DFT results

Crystal & Space group & Case & measured & Theory & Volume [Å³ per atom] \\
\hline
Pb$_{2}$Zn$_{3}$S$_{3}$Te$_{2}$ & R3m & - & - & SG4 & 27.4 \\
purple plague (AuAl$_{2}$) & Fm$\bar{3}$m & -0.5% biaxial strain in the (111) plane & unstrained AuAl2 (Fm-3m): volume 18.00 Å³/atom (diffraction) & HSEsol+SOC & 17.6 \\
TiB$_{3}$ & C2/m & - & - & PET-OMat-S (machine-learned potential) & 8.5 \\
Li$_{2}$BaCaSb$_{2}$ & P$\bar{3}$m1 & - & - & HSE & 27.9 \\
Sc$_{2}$InGaN$_{4}$ & R3m & +2.4% uniaxial strain along [0001] & - & GGA-PBEsol & 11.2 \\
KNbF$_{6}$ & Fm$\bar{3}$m & - & KNbF6 (P-4c2): volume 16.85 Å³/atom (diffraction) & AM05 & 24.0 \\
Zr$_{2}$VC$_{3}$ & P$\bar{3}$m1 & - & - & r²SCAN & 11.6 \\
ZrTaHf$_{2}$ & Fm$\bar{3}$m & - & - & r²SCAN & 21.0 \\
Zn$_{6}$S$_{2}$Te$_{3}$Se & Cm & - & - & PET-MAD-S 1.6 (machine-learned potential) & 24.5 \\
La$_{2}$NiAs$_{2}$ & I4/mmm & - & - & r²SCAN & 26.7 \\
ZrAuGa & F$\bar{4}$3m & - & - & MS2 & 20.2 \\
Bi$_{3}$SbO$_{2}$Se$_{4}$ & Cm & - & - & BEEF-vdW & 26.2 \\
LaMo$_{2}$Sn$_{2}$C & P4/mmm & - & - & vdW-DF3-opt2 & 19.3 \\
Au2CdPbS2Se2 & Fmm2 & - & - & HISS & 26.1 \\
Ba3La & P4/mmm & - & - & WC & 46.7 \\
Ga$_{2}$AlPAs$_{2}$ & I$\bar{4}$m2 & at 2 GPa & - & PET-OMat-S (machine-learned potential) & 22.1 \\
Ga$_{2}$AlP$_{3}$ & I$\bar{4}$m2 & +2% biaxial strain in the (001) plane & - & PET-OMat-S (machine-learned potential) & 21.3 \\
Cd$_{5}$HgSe$_{2}$Te$_{4}$ & C2 & - & - & PET-MAD-S 1.6+D3(BJ) (machine-learned potential) & 32.5 \\
InN & - & +3% uniaxial strain along [1-100] & unstrained InN (P63mc): volume 15.39 Å³/atom (diffraction) & GGA-PBEsol & 15.6 \\
V & Pm$\bar{3}$n & - & V (Im-3m): volume 13.89 Å³/atom (diffraction) & r²SCAN & 13.5 \\
BaSrCa3Te5 & Cm & - & - & GGA-PBEsol & 34.2 \\
4H-SnS$_{2}$ & - & +2% biaxial strain in the (0001) plane & - & r²SCAN+D3(BJ) & 23.5 \\
MnNiSi4 & P4/mmm & - & - & r²SCAN & 12.8 \\
NaCd$_{2}$AlSe$_{4}$ & I$\bar{4}$ & at 2 GPa & - & MS1 & 26.9 \\